DFT results

[PBEsol] tetragonal YCu₂GeP (I4mm), in the YRu₂GeP lattice: theoretical band gap = 0.00 eV
[MACE-MPA-0 (machine-learned potential)] orthorhombic TiAlN₂ (Pmmn): ΔE relative to the P3m1 configuration = -63.86 meV per atom
[MACE-MPA-0 (machine-learned potential)] La2NiO4 (I4/mmm), -1% biaxial strain in the (001) plane: volume per atom = 13.4 Å3/atom; vs measured: unstrained La2NiO4 (I4/mmm): volume 13.52 Å³/atom (diffraction)
[HSE06] monoclinic Ba₅BiAsO₂ (Cm): conduction-band effective mass = 0.79 m0
[PBEsol] orthorhombic YAgAl (Imm2): volume per atom = 20.9 Å3/atom
[LAK] rhombohedral MgFeC₂O₆ (R-3): maximum local spin moment = 3.696 μ_B
[HSE06] orthorhombic Ga₅ScN₆ (Pmm2): theoretical band gap = 3.18 eV
[r²SCAN] tetragonal TiMnIrNi (P4₂/mmc), in the TiMnIrRu lattice: elastic stiffness constant C44 = 99.70 GPa, maximum local spin moment = 3.945 μ_B